Relaxed structures from a DFT study of Ru on Si's site in ZrSiO4 (I41/amd)

They can include metastable forms and reference structures, such as a clean host or a free molecule. Learned potentials proposed many of the starting structures, and made any amorphous part.

A periodic cell (O64RuSi15Zr16, charge -2, atomic moments summing to 1.8 μB), relaxed in r2SCAN with forces of up to 0.10 eV/Å left:
96
Lattice="6.6226 -6.6226 5.988 6.6226 6.6226 5.988 -6.6226 -6.6226 5.988" pbc="T T T"
O -1.198 -1.606 2.637
O 1.245 -1.635 2.706
O 1.313 1.303 3.65
Si -0.004 -1.637 3.736
Zr 3.271 1.632 3.806
O 3.333 -2.898 4.198
O 3.387 -0.465 4.155
O -0.01 -2.885 4.787
O -0.121 -0.476 4.863
Zr 0 -4.968 5.241
Si 3.312 -1.656 5.239
O 4.494 -5.081 5.619
O -4.494 -4.853 5.617
O -2.084 -4.958 5.691
O 2.084 -4.978 5.692
O 4.553 1.65 5.692
O 2.114 1.708 5.806
O 2.07 -1.633 6.279
O 4.501 -1.589 6.327
Si -3.331 -4.964 6.744
Si 3.331 -4.972 6.745
Zr -0.02 -1.666 6.717
Zr 6.599 -1.695 6.674
Zr 6.646 5.007 6.675
O 6.958 -6.278 6.833
O 6.288 -3.655 6.834
Si 3.362 1.671 6.795
O 0.002 -6.181 7.146
O -0.003 -3.755 7.146
O 6.612 0.434 7.172
O 6.634 2.878 7.174
O -3.33 -6.212 7.774
O 3.363 -6.167 7.842
O -3.363 -3.77 7.842
O 3.329 -3.724 7.775
O 3.35 0.445 7.855
O 3.395 2.899 7.85
Zr -3.31 -8.279 8.237
Zr 3.34 -8.25 8.233
Si 0 -4.968 8.233
Ru 6.627 -4.965 8.236
Zr 3.31 -1.656 8.233
Si 6.623 1.655 8.234
O -1.209 -8.238 8.609
O 1.245 -8.199 8.62
O -1.244 -1.735 8.62
O 1.21 -1.699 8.61
O 7.821 -1.704 8.625
O 5.379 -1.675 8.694
O -1.222 -4.978 9.295
O 1.221 -4.958 9.295
O 5.411 1.655 9.322
O 7.835 1.651 9.322
O 5.31 -4.628 9.636
Si 0.014 -8.228 9.673
Si -0.014 -1.707 9.674
Si 6.627 -1.676 9.723
Zr 3.321 1.675 9.75
Zr 3.35 -4.945 9.793
Zr 9.924 1.634 9.752
O 3.342 -9.471 10.138
O 3.24 -2.847 10.142
O 9.906 -0.463 10.139
O 3.325 -7.05 10.173
O 9.921 -2.886 10.171
O 3.289 -0.415 10.187
O 0.043 -9.478 10.661
O -0.041 -0.458 10.662
O -0.006 -7.038 10.775
O 0.006 -2.898 10.776
O 6.741 -2.84 10.848
O 6.632 -0.43 10.777
Zr -0.001 -11.59 11.195
Si 3.307 -8.275 11.228
Zr 0 -4.968 11.228
Si 3.311 -1.656 11.227
Si 9.939 -1.662 11.228
Zr 6.624 -4.968 11.259
O 2.07 -4.962 11.68
O 4.509 -5.016 11.795
O 2.081 -8.293 12.282
O 4.503 -8.309 12.32
O 2.122 -1.727 12.315
O 4.552 -1.679 12.268
O 8.742 -1.628 12.318
O 11.165 -1.645 12.282
Zr 6.645 -1.648 12.704
Si 3.26 -4.984 12.783
O 6.623 -6.206 13.177
O 6.623 -3.73 13.177
O 3.229 -6.213 13.837
O 3.27 -3.758 13.845
Zr 3.282 -8.309 14.223
Si 6.623 -4.968 14.222
O 5.384 -4.974 15.266
O 7.861 -4.963 15.267

A periodic cell (O64RuSi15Zr16), relaxed in r2SCAN with forces of up to 0.12 eV/Å left:
96
Lattice="6.6226 -6.6226 5.988 6.6226 6.6226 5.988 -6.6226 -6.6226 5.988" pbc="T T T"
O -1.215 -1.618 2.666
O 1.216 -1.619 2.665
Si 0.001 -1.642 3.742
Zr 3.356 1.656 3.784
O 3.31 -2.872 4.17
O 3.327 -0.433 4.176
O 0 -2.876 4.8
O 0.001 -0.442 4.838
Zr 0.001 -4.967 5.244
Si 3.314 -1.654 5.242
O -4.522 -4.966 5.645
O 4.523 -4.968 5.647
O -2.089 -4.967 5.684
O 2.089 -4.967 5.684
O 2.111 1.656 5.742
O 4.553 1.656 5.688
O 2.096 -1.659 6.313
O 4.532 -1.639 6.309
Si -3.324 -4.967 6.742
Si 3.324 -4.967 6.742
Zr 0.001 -1.667 6.725
Zr 6.623 -1.614 6.701
Zr 6.623 4.925 6.7
Si 3.341 1.656 6.775
O 6.626 -6.258 6.931
O 6.623 -3.676 6.932
O 0 -6.183 7.15
O 0 -3.75 7.151
O 6.623 0.443 7.175
O 6.623 2.868 7.175
O -3.348 -6.182 7.818
O 3.347 -6.182 7.819
O -3.346 -3.752 7.818
O 3.346 -3.751 7.818
O 3.349 0.432 7.837
O 3.35 2.88 7.837
Zr -3.317 -8.27 8.238
Zr 3.318 -8.27 8.235
Si 0 -4.967 8.221
Ru 6.622 -4.968 8.239
Zr 3.319 -1.663 8.237
Si 6.623 1.655 8.251
O -1.223 -8.239 8.636
O 1.224 -8.239 8.636
O -1.223 -1.694 8.636
O 1.224 -1.694 8.636
O 5.408 -1.693 8.654
O 7.838 -1.693 8.654
O -1.212 -4.968 9.297
O 1.212 -4.967 9.298
O 5.407 1.656 9.323
O 7.839 1.656 9.323
O 5.327 -4.967 9.538
O 7.918 -4.964 9.538
Si 0 -8.247 9.698
Si 0 -1.686 9.698
Si 6.623 -1.669 9.73
Zr 3.323 1.656 9.748
Zr 3.266 -4.967 9.771
Zr 9.924 1.655 9.75
O 3.315 -9.493 10.158
O 3.297 -7.056 10.164
O 3.296 -2.877 10.163
O 9.951 -2.877 10.164
O 3.315 -0.439 10.159
O 9.931 -0.44 10.158
O 0 -9.478 10.731
O 0.001 -0.456 10.731
O 0 -7.037 10.786
O 0 -2.898 10.785
O 6.623 -2.868 10.827
O 6.623 -0.434 10.788
Zr 0 -11.59 11.15
Si 3.31 -8.276 11.23
Zr -0.001 -4.968 11.23
Si 3.31 -1.657 11.23
Si 9.936 -1.657 11.23
Zr 6.623 -4.966 11.312
O 2.071 -4.966 11.675
O 4.512 -4.966 11.73
O 2.091 -8.263 12.297
O 4.528 -8.281 12.302
O 2.091 -1.672 12.297
O 4.527 -1.653 12.302
O 8.719 -1.653 12.302
O 11.156 -1.67 12.297
Zr 6.624 -1.643 12.713
Si 3.281 -4.967 12.763
O 6.623 -6.196 13.171
O 6.623 -3.737 13.172
O 3.273 -6.191 13.825
O 3.273 -3.743 13.826
Zr 3.305 -8.286 14.226
Si 6.623 -4.967 14.225
O 5.393 -4.967 15.276
O 7.853 -4.967 15.277

A periodic cell (O64RuSi15Zr16, atomic moments summing to 1.9 μB), relaxed in r2SCAN with forces of up to 0.13 eV/Å left:
96
Lattice="6.6226 -6.6226 5.988 6.6226 6.6226 5.988 -6.6226 -6.6226 5.988" pbc="T T T"
O -1.208 -1.597 2.652
O 1.218 -1.615 2.668
Si -0.002 -1.635 3.741
Zr 3.346 1.65 3.789
O 3.314 -2.875 4.171
O 3.333 -0.436 4.173
O -0.003 -2.877 4.793
O -0.037 -0.451 4.853
Zr -0.001 -4.968 5.24
Si 3.313 -1.655 5.24
O 4.517 -5.006 5.628
O -4.518 -4.93 5.629
O -2.091 -4.965 5.688
O 2.091 -4.971 5.687
O 4.554 1.656 5.681
O 2.114 1.664 5.755
O 2.093 -1.656 6.309
O 4.532 -1.636 6.308
Si -3.333 -4.967 6.74
Si 3.332 -4.97 6.74
Zr -0.006 -1.671 6.723
Zr 6.619 -1.619 6.69
Zr 6.628 4.933 6.692
Si 3.35 1.658 6.777
O 6.756 -6.224 6.895
O 6.487 -3.707 6.891
O 0.002 -6.183 7.144
O -0.001 -3.752 7.145
O 6.621 0.441 7.175
O 6.625 2.872 7.176
O -3.353 -6.187 7.812
O 3.369 -6.176 7.828
O -3.371 -3.761 7.828
O 3.353 -3.751 7.813
O 3.359 0.433 7.837
O 3.367 2.884 7.836
Zr -3.314 -8.277 8.233
Zr 3.321 -8.27 8.235
Si 0 -4.968 8.219
Ru 6.627 -4.962 8.234
Zr 3.315 -1.659 8.235
Si 6.623 1.656 8.249
O -1.221 -8.23 8.63
O 1.23 -8.221 8.632
O -1.23 -1.712 8.633
O 1.221 -1.703 8.631
O 7.83 -1.715 8.64
O 5.405 -1.697 8.656
O -1.215 -4.97 9.293
O 1.216 -4.966 9.293
O 5.407 1.656 9.323
O 7.838 1.653 9.323
O 7.882 -5.11 9.575
O 5.365 -4.84 9.574
Si 0.004 -8.24 9.691
Si -0.004 -1.694 9.692
Si 6.625 -1.678 9.728
Zr 9.92 1.648 9.744
Zr 3.326 1.661 9.746
Zr 3.277 -4.964 9.777
O 3.322 -9.484 10.148
O 9.923 -0.452 10.148
O 3.309 -7.049 10.168
O 3.292 -2.877 10.16
O 9.936 -2.887 10.166
O 3.31 -0.438 10.16
O 0.009 -9.476 10.712
O -0.01 -0.459 10.715
O 0 -7.036 10.787
O -0.001 -2.899 10.787
O 6.661 -2.864 10.838
O 6.626 -0.436 10.781
Zr 0 -11.59 11.122
Si 3.308 -8.276 11.228
Zr 0.001 -4.967 11.229
Si 3.31 -1.658 11.228
Si 9.938 -1.66 11.228
Zr 6.622 -4.969 11.333
O 2.069 -4.967 11.669
O 4.509 -4.977 11.743
O 2.081 -8.277 12.289
O 4.517 -8.291 12.308
O 2.091 -1.677 12.295
O 4.53 -1.659 12.296
O 11.164 -1.659 12.29
O 8.729 -1.646 12.308
Zr 6.629 -1.643 12.71
Si 3.273 -4.972 12.765
O 6.621 -6.203 13.179
O 6.625 -3.733 13.179
O 3.255 -6.198 13.823
O 3.263 -3.747 13.826
Zr 3.301 -8.289 14.221
Si 6.623 -4.968 14.222
O 5.387 -4.97 15.265
O 7.858 -4.966 15.266

A periodic cell (O64RuSi15Zr16, charge +2, atomic moments summing to 1.8 μB), relaxed in r2SCAN with forces of up to 0.38 eV/Å left:
96
Lattice="6.6226 -6.6226 5.988 6.6226 6.6226 5.988 -6.6226 -6.6226 5.988" pbc="T T T"
O 1.205 -1.584 2.645
O -1.223 -1.723 2.67
Si -0.003 -1.652 3.739
Zr 3.503 1.658 3.784
O 3.306 -2.872 4.155
O 3.33 -0.431 4.178
O 0.009 -2.875 4.81
O 0.008 -0.416 4.8
Si 3.315 -1.657 5.237
Zr -0.021 -4.962 5.255
O -2.331 -4.964 5.608
O 4.489 -4.969 5.599
O 2.06 -4.964 5.676
O 2.15 1.656 5.651
O 4.61 1.659 5.682
O -4.953 -4.962 6.305
O 2.098 -1.669 6.311
O 4.545 -1.633 6.299
Si 3.298 -4.964 6.721
Zr 0.003 -1.657 6.729
Zr 6.626 -1.529 6.708
Si 3.362 1.658 6.717
Zr 6.628 4.843 6.71
Si -3.392 -4.964 6.83
O 6.236 -6.314 7.125
O -0.027 -6.174 7.137
O -0.026 -3.75 7.14
O 6.228 -3.62 7.109
O 6.672 0.462 7.158
O 6.674 2.852 7.153
O 3.364 -6.174 7.804
O 3.363 -3.753 7.802
O 3.349 0.441 7.79
O 3.346 2.876 7.789
O -3.222 -6.187 7.877
O -3.218 -3.742 7.877
Ru 6.808 -4.961 8.072
Zr -3.295 -8.279 8.233
Zr 3.315 -8.268 8.227
Si 0.047 -4.963 8.21
Zr 3.312 -1.66 8.224
Si 6.656 1.659 8.245
O 1.23 -8.25 8.643
O 1.229 -1.67 8.644
O 7.825 -1.731 8.631
O -1.207 -8.285 8.651
O -1.208 -1.639 8.652
O 5.399 -1.59 8.66
O -1.123 -4.966 9.331
O 1.28 -4.965 9.264
O 5.425 1.661 9.3
O 7.845 1.661 9.33
O 5.5 -4.957 9.367
O 7.986 -4.955 9.388
Zr 3.377 1.66 9.63
Si 0.015 -8.273 9.715
Zr 3.322 -4.964 9.724
Si 0.014 -1.652 9.716
Si 6.62 -1.654 9.728
Zr 9.906 1.659 9.699
O 3.336 -7.065 10.148
O 3.332 -2.861 10.146
O 9.923 -0.433 10.141
O 3.25 -9.525 10.156
O 9.955 -2.876 10.168
O 3.254 -0.402 10.155
O 0.014 -9.496 10.788
O 0.025 -7.045 10.787
O 0.026 -2.882 10.785
O 6.632 -2.885 10.795
O 0.012 -0.433 10.795
O 6.633 -0.427 10.793
Zr -0.115 -11.586 11.086
Si 3.31 -8.293 11.22
Zr 0.076 -4.963 11.202
Si 3.311 -1.634 11.22
Si 9.938 -1.647 11.224
Zr 6.663 -4.964 11.31
O 2.133 -4.965 11.626
O 4.572 -4.962 11.653
O 2.089 -8.3 12.3
O 4.536 -8.286 12.288
O 11.167 -1.669 12.287
O 2.09 -1.626 12.299
O 4.536 -1.642 12.287
O 8.723 -1.634 12.301
Si 3.343 -4.964 12.715
Zr 6.626 -1.645 12.716
O 6.694 -6.185 13.158
O 6.697 -3.741 13.161
O 3.306 -6.184 13.784
O 3.306 -3.744 13.784
Zr 3.33 -8.273 14.223
Si 6.678 -4.964 14.22
O 5.412 -4.964 15.236
O 7.866 -4.966 15.352

A periodic cell (O64RuSi15Zr16, charge +4), relaxed in r2SCAN with forces of up to 0.14 eV/Å left:
96
Lattice="6.6226 -6.6226 5.988 6.6226 6.6226 5.988 -6.6226 -6.6226 5.988" pbc="T T T"
O 0.471 0.324 1.168
O -1.213 -1.573 2.635
O 1.208 -1.682 2.667
Si -0.018 -1.642 3.74
Zr 3.355 1.661 3.748
O 3.35 -2.893 4.143
O 3.279 -0.435 4.158
O -0.013 -2.866 4.805
O -0.021 -0.382 4.78
Zr 0.022 -4.969 5.249
Si 3.296 -1.671 5.224
O -4.5 -4.956 5.598
O 2.386 -4.959 5.594
O 4.497 1.66 5.638
O -2.057 -4.968 5.689
O 2.052 1.66 5.667
O 2.071 -1.655 6.295
O 4.519 -1.686 6.303
O 5.026 -4.968 6.392
Si -3.304 -4.96 6.716
Zr -0.01 -1.676 6.733
Zr 6.596 -1.505 6.709
Si 3.285 1.658 6.729
Zr 6.597 4.821 6.715
Si 3.421 -4.962 6.833
O 0.036 -6.179 7.129
O 0.037 -3.757 7.129
O 7.073 -3.616 7.178
O 6.571 0.465 7.158
O 6.574 2.851 7.162
O -3.403 -6.168 7.806
O -3.394 -3.755 7.806
O 3.321 0.439 7.795
O 3.322 2.877 7.796
O 3.196 -6.19 7.866
O 3.222 -3.743 7.879
Ru 6.517 -4.968 8.077
Zr -3.312 -8.281 8.222
Zr 3.283 -8.284 8.235
Si -0.042 -4.968 8.197
Zr 3.283 -1.647 8.235
Si 6.587 1.656 8.251
O -1.236 -8.247 8.648
O -1.234 -1.684 8.648
O 5.407 -1.741 8.62
O 1.195 -8.303 8.655
O 1.197 -1.634 8.657
O 7.83 -1.624 8.654
O 5.215 -5.11 9.177
O -1.276 -4.966 9.25
O 1.109 -4.966 9.334
O 7.75 -4.968 9.349
O 5.403 1.654 9.339
O 7.816 1.652 9.305
Zr 9.858 1.66 9.612
Si -0.023 -8.279 9.724
Si -0.022 -1.655 9.725
Si 6.602 -1.677 9.724
Zr 3.349 1.659 9.694
Zr 3.089 -4.958 9.759
O 3.314 -9.499 10.141
O 9.905 -2.867 10.145
O 3.312 -0.428 10.142
O 9.974 -0.41 10.134
O 3.278 -7.05 10.164
O 3.285 -2.877 10.167
O 6.589 -2.951 10.744
O -0.028 -9.503 10.811
O -0.034 -7.045 10.788
O -0.035 -2.886 10.792
O 6.608 -0.458 10.795
O -0.028 -0.428 10.808
Zr 0.123 -11.589 11.056
Si 3.296 -8.282 11.221
Zr -0.07 -4.965 11.209
Si 3.297 -1.644 11.221
Si 9.92 -1.633 11.213
Zr 6.588 -4.976 11.371
O 4.481 -4.96 11.587
O 2.012 -4.963 11.66
O 2.064 -8.268 12.286
O 4.517 -8.293 12.296
O 2.063 -1.658 12.286
O 8.692 -1.659 12.281
O 4.517 -1.635 12.299
O 11.142 -1.618 12.294
Si 3.275 -4.963 12.677
Zr 6.611 -1.639 12.721
O 6.536 -6.186 13.168
O 6.536 -3.748 13.163
O 3.288 -6.179 13.752
O 3.283 -3.747 13.753
Zr 3.312 -8.269 14.209
Si 6.556 -4.965 14.228
O 7.83 -4.966 15.23
O 5.377 -4.964 15.363

A periodic cell (O64RuSi15Zr16, charge -4), relaxed in r2SCAN with forces of up to 0.22 eV/Å left:
96
Lattice="6.6226 -6.6226 5.988 6.6226 6.6226 5.988 -6.6226 -6.6226 5.988" pbc="T T T"
O -1.227 -1.665 2.656
O 1.223 -1.688 2.714
O 1.301 0.806 3.746
Si -0.031 -1.709 3.755
Zr 3.111 1.652 3.779
O 3.306 -2.897 4.171
O 3.454 -0.473 4.153
O 0.009 -2.986 4.769
O -0.269 -0.604 4.924
Zr -0.002 -5.124 5.208
Si 3.314 -1.661 5.221
O -4.52 -5 5.599
O 4.485 -4.951 5.633
O 2.073 -4.997 5.664
O -2.11 -4.925 5.722
O 4.533 1.687 5.667
O 2.095 1.843 5.784
O 2.073 -1.632 6.258
O 4.504 -1.644 6.309
Si -3.381 -4.979 6.74
Si 3.301 -4.961 6.729
Zr -0.018 -1.716 6.722
Zr 6.614 -1.625 6.656
Zr 6.625 5.116 6.719
Si 3.351 1.703 6.761
O 6.533 -3.574 6.928
O 6.662 -6.203 6.991
O -0.012 -6.205 7.14
O 0.026 -3.786 7.134
O 6.562 0.481 7.112
O 6.612 2.904 7.179
O -3.323 -6.192 7.797
O 3.338 -6.185 7.787
O -3.688 -3.762 7.802
O 3.304 -3.732 7.782
O 3.323 0.45 7.797
O 3.402 2.893 7.862
Zr -3.324 -8.256 8.242
Zr 3.325 -8.263 8.217
Si -0.001 -4.983 8.232
Zr 3.365 -1.652 8.222
Si 6.613 1.664 8.211
O -1.223 -8.258 8.611
O 1.252 -8.224 8.64
Ru 7.285 -4.333 8.59
O -1.216 -1.723 8.625
O 1.25 -1.711 8.638
O 5.405 -1.682 8.643
O 7.895 -1.394 8.597
O 1.235 -4.984 9.283
O -1.245 -4.936 9.264
O 5.407 1.597 9.317
O 7.848 1.616 9.272
O 5.442 -4.904 9.366
Si 6.722 -2.045 9.614
Si 0.001 -8.25 9.671
Zr 3.48 -4.962 9.714
Si 0.013 -1.687 9.686
Zr 3.297 1.658 9.731
Zr 9.942 1.658 9.719
O 3.374 -7.066 10.144
O 9.957 -2.821 10.112
O 3.32 -0.432 10.147
O 3.301 -9.497 10.152
O 3.329 -2.867 10.161
O 9.97 -0.405 10.163
O 0 -9.487 10.68
O -0.029 -7.032 10.745
O 6.691 -0.584 10.749
O -0.011 -0.435 10.689
O 0.01 -2.877 10.78
O 6.368 -2.885 11.007
Zr 6.639 -5.019 11.148
Si 3.316 -8.278 11.215
Zr -0.015 -4.932 11.198
Si 3.309 -1.647 11.224
Si 9.947 -1.64 11.211
Zr -0.028 -11.597 11.314
O 2.068 -4.964 11.665
O 4.513 -5.007 11.682
O 2.076 -8.196 12.235
O 4.472 -8.409 12.347
O 2.084 -1.655 12.283
O 8.736 -1.677 12.288
O 4.483 -1.592 12.33
O 11.155 -1.647 12.285
Si 3.287 -4.961 12.718
Zr 6.603 -1.688 12.684
O 6.642 -6.252 13.201
O 6.613 -3.748 13.231
O 3.331 -6.176 13.795
O 3.303 -3.737 13.789
Zr 3.271 -8.249 14.212
Si 6.628 -5.002 14.233
O 5.39 -4.997 15.289
O 7.873 -4.986 15.273

A periodic cell (O64RuSi15Zr16, charge -3, atomic moments summing to 1 μB), relaxed in r2SCAN with forces of up to 0.12 eV/Å left:
96
Lattice="6.6226 -6.6226 5.988 6.6226 6.6226 5.988 -6.6226 -6.6226 5.988" pbc="T T T"
O -1.221 -1.639 2.646
O 1.227 -1.711 2.706
Si -0.026 -1.648 3.747
O 1.348 0.686 3.772
Zr 3.153 1.59 3.779
O 3.517 -0.513 4.143
O 3.299 -2.922 4.177
O 0.013 -2.917 4.784
O -0.33 -0.568 4.928
Zr -0.007 -4.97 5.249
Si 3.315 -1.682 5.221
O -4.513 -5.022 5.589
O 4.498 -4.984 5.634
O 2.079 -4.989 5.676
O -2.105 -4.904 5.719
O 4.552 1.652 5.687
O 2.109 1.846 5.755
O 2.061 -1.616 6.249
O 4.488 -1.673 6.33
Si -3.373 -5.017 6.732
Si 3.313 -4.968 6.733
Zr -0.043 -1.671 6.726
Zr 6.587 -1.639 6.657
Zr 6.628 5.105 6.716
Si 3.35 1.704 6.756
O 6.59 -3.592 6.947
O 6.703 -6.204 7.009
O -0.004 -6.189 7.153
O 0.02 -3.761 7.151
O 6.613 0.457 7.16
O 6.619 2.898 7.161
O -3.273 -6.246 7.769
O 3.342 -6.184 7.803
O -3.683 -3.82 7.813
O 3.315 -3.731 7.777
O 3.302 0.455 7.802
O 3.391 2.901 7.851
Zr -3.317 -8.297 8.231
Zr 3.328 -8.259 8.224
Si 0.006 -4.975 8.246
Zr 3.3 -1.65 8.219
Si 6.62 1.682 8.221
Ru 7.379 -4.511 8.503
O -1.21 -8.278 8.59
O 1.239 -8.229 8.636
O -1.245 -1.707 8.635
O 1.218 -1.687 8.633
O 5.365 -1.622 8.658
O 7.819 -1.631 8.661
O 1.243 -4.972 9.293
O -1.236 -4.936 9.279
O 7.843 1.645 9.296
O 5.404 1.654 9.316
O 5.464 -4.91 9.363
Si -0.007 -8.247 9.675
Zr 3.483 -4.963 9.719
Si -0.011 -1.677 9.695
Si 6.586 -1.645 9.719
Zr 9.94 1.638 9.72
Zr 3.297 1.661 9.725
O 3.309 -2.869 10.134
O 9.943 -2.859 10.118
O 9.918 -0.44 10.143
O 3.286 -9.494 10.152
O 3.356 -7.069 10.163
O 3.313 -0.435 10.151
O -0.028 -9.481 10.693
O -0.023 -0.427 10.7
O -0.031 -7.035 10.755
O 0.004 -2.872 10.778
O 6.589 -2.823 10.83
O 6.604 -0.414 10.785
Zr 6.653 -5.019 11.101
Si 3.294 -8.286 11.23
Zr 0.001 -4.932 11.209
Si 3.308 -1.663 11.214
Si 9.933 -1.666 11.21
Zr -0.017 -11.591 11.299
O 2.083 -4.971 11.656
O 4.529 -4.991 11.683
O 2.063 -8.219 12.272
O 2.099 -1.673 12.288
O 4.525 -1.67 12.277
O 8.72 -1.654 12.287
O 11.147 -1.648 12.277
O 4.454 -8.432 12.363
Si 3.295 -4.985 12.718
Zr 6.619 -1.679 12.7
O 6.648 -6.231 13.189
O 6.608 -3.734 13.168
O 3.297 -6.214 13.79
O 3.307 -3.768 13.796
Zr 3.268 -8.291 14.226
Si 6.623 -4.971 14.208
O 5.384 -4.984 15.265
O 7.859 -4.942 15.261

A periodic cell (O64RuSi15Zr16, charge -1, atomic moments summing to 0.9 μB), relaxed in r2SCAN with forces of up to 0.14 eV/Å left:
96
Lattice="6.6226 -6.6226 5.988 6.6226 6.6226 5.988 -6.6226 -6.6226 5.988" pbc="T T T"
O -1.215 -1.603 2.664
O 1.216 -1.603 2.664
Si 0.001 -1.633 3.739
Zr 3.308 1.656 3.803
O 3.306 -2.868 4.17
O 3.326 -0.435 4.179
O 0 -2.881 4.787
O 0.001 -0.461 4.86
Zr 0.001 -4.967 5.243
Si 3.313 -1.654 5.242
O -4.505 -4.966 5.624
O 4.506 -4.967 5.625
O -2.086 -4.967 5.697
O 2.086 -4.967 5.697
O 4.556 1.656 5.689
O 2.119 1.656 5.796
O 2.1 -1.662 6.315
O 4.531 -1.641 6.306
Si -3.333 -4.967 6.746
Si 3.333 -4.967 6.746
Zr 0.001 -1.671 6.716
Zr 6.623 -1.659 6.682
Zr 6.623 4.97 6.681
O 6.624 -6.244 6.845
O 6.623 -3.69 6.846
Si 3.364 1.656 6.793
O 0 -6.18 7.146
O 0 -3.753 7.146
O 6.623 0.436 7.178
O 6.623 2.876 7.179
O -3.364 -6.182 7.82
O 3.364 -6.183 7.821
O -3.363 -3.752 7.82
O 3.363 -3.752 7.82
O 3.377 0.428 7.85
O 3.378 2.883 7.851
Zr -3.324 -8.265 8.238
Zr 3.325 -8.265 8.235
Si 0 -4.967 8.228
Ru 6.622 -4.968 8.237
Zr 3.325 -1.669 8.236
Si 6.623 1.656 8.244
O -1.227 -8.212 8.622
O 1.228 -8.211 8.622
O -1.227 -1.722 8.622
O 1.228 -1.721 8.622
O 5.408 -1.708 8.652
O 7.838 -1.708 8.652
O -1.22 -4.968 9.294
O 1.22 -4.967 9.295
O 5.41 1.656 9.327
O 7.836 1.656 9.327
O 5.346 -4.967 9.628
O 7.899 -4.965 9.627
Si 0 -8.226 9.679
Si 0 -1.708 9.679
Si 6.623 -1.678 9.727
Zr 3.314 -4.967 9.791
Zr 3.328 1.656 9.755
Zr 9.918 1.655 9.758
O 3.319 -9.49 10.157
O 3.298 -7.058 10.167
O 3.297 -2.875 10.166
O 9.949 -2.875 10.167
O 3.318 -0.443 10.158
O 9.928 -0.443 10.158
O 0 -9.471 10.677
O 0.001 -0.463 10.677
O 0 -7.034 10.783
O 0 -2.901 10.783
O 6.623 -2.849 10.849
O 6.623 -0.43 10.776
Zr 0 -11.589 11.145
Si 3.311 -8.277 11.231
Zr 0 -4.968 11.232
Si 3.311 -1.657 11.23
Si 9.936 -1.657 11.23
Zr 6.624 -4.966 11.316
O 2.067 -4.966 11.677
O 4.504 -4.966 11.785
O 2.092 -8.265 12.294
O 4.524 -8.284 12.303
O 2.093 -1.671 12.294
O 11.154 -1.67 12.294
O 4.524 -1.649 12.303
O 8.722 -1.649 12.303
Zr 6.624 -1.639 12.705
Si 3.258 -4.967 12.782
O 6.623 -6.207 13.186
O 6.623 -3.726 13.187
O 3.244 -6.195 13.839
O 3.245 -3.74 13.839
Zr 3.298 -8.292 14.225
Si 6.623 -4.967 14.225
O 5.382 -4.967 15.262
O 7.864 -4.967 15.263

A periodic cell (O64RuSi15Zr16, charge -1, atomic moments summing to 2.8 μB), relaxed in r2SCAN with forces of up to 0.10 eV/Å left:
96
Lattice="6.6226 -6.6226 5.988 6.6226 6.6226 5.988 -6.6226 -6.6226 5.988" pbc="T T T"
O -1.192 -1.594 2.637
O 1.24 -1.637 2.703
Si -0.004 -1.636 3.744
Zr 3.296 1.63 3.792
O 3.331 -2.895 4.195
O 3.373 -0.458 4.16
O -0.01 -2.882 4.794
O -0.12 -0.468 4.868
Zr 0.001 -4.967 5.244
Si 3.31 -1.657 5.242
O 4.499 -5.088 5.618
O -4.499 -4.846 5.617
O -2.084 -4.957 5.69
O 2.084 -4.977 5.691
O 4.547 1.65 5.685
O 2.111 1.693 5.769
O 2.073 -1.635 6.288
O 4.508 -1.595 6.325
Si -3.33 -4.963 6.74
Si 3.331 -4.971 6.741
Zr -0.021 -1.67 6.725
Zr 6.597 -1.672 6.692
Zr 6.648 4.984 6.691
Si 3.351 1.67 6.783
O 6.997 -6.244 6.874
O 6.249 -3.69 6.874
O 0.004 -6.181 7.153
O -0.003 -3.752 7.154
O 6.614 0.435 7.171
O 6.633 2.878 7.172
O -3.33 -6.206 7.781
O 3.372 -6.16 7.848
O -3.372 -3.774 7.848
O 3.33 -3.727 7.781
O 3.34 0.447 7.847
O 3.378 2.899 7.838
Zr -3.305 -8.282 8.238
Zr 3.337 -8.251 8.235
Si 0 -4.967 8.234
Ru 6.623 -4.967 8.237
Zr 3.306 -1.651 8.237
Si 6.623 1.656 8.238
O -1.209 -8.249 8.625
O 1.243 -8.212 8.635
O -1.243 -1.721 8.635
O 1.209 -1.684 8.626
O 7.816 -1.716 8.624
O 5.383 -1.673 8.691
O -1.221 -4.977 9.301
O 1.221 -4.958 9.301
O 5.409 1.659 9.32
O 7.837 1.652 9.32
O 7.9 -5.341 9.599
O 5.346 -4.592 9.6
Si 0.014 -8.238 9.69
Si -0.014 -1.695 9.69
Si 6.627 -1.675 9.731
Zr 3.325 1.678 9.749
Zr 3.327 -4.941 9.779
Zr 9.921 1.633 9.751
O 3.343 -9.465 10.135
O 3.251 -2.852 10.148
O 9.903 -0.468 10.136
O 3.328 -7.039 10.178
O 9.92 -2.895 10.178
O 3.292 -0.416 10.184
O 0.037 -9.479 10.703
O -0.037 -0.455 10.704
O -0.006 -7.043 10.789
O 0.007 -2.892 10.788
O 6.633 -0.429 10.782
O 6.744 -2.842 10.856
Zr 0 -11.589 11.166
Si 3.305 -8.271 11.231
Zr 0 -4.968 11.23
Si 3.313 -1.654 11.23
Si 9.942 -1.663 11.23
Zr 6.624 -4.966 11.294
O 2.076 -4.96 11.672
O 4.512 -5.004 11.758
O 2.073 -8.293 12.283
O 4.499 -8.309 12.325
O 2.116 -1.717 12.314
O 4.551 -1.676 12.277
O 8.747 -1.625 12.325
O 11.173 -1.641 12.283
Zr 6.646 -1.641 12.713
Si 3.272 -4.981 12.771
O 6.619 -6.201 13.177
O 6.628 -3.732 13.177
O 3.245 -6.21 13.826
O 3.282 -3.758 13.836
Zr 3.285 -8.306 14.226
Si 6.623 -4.967 14.224
O 5.388 -4.972 15.271
O 7.857 -4.962 15.272
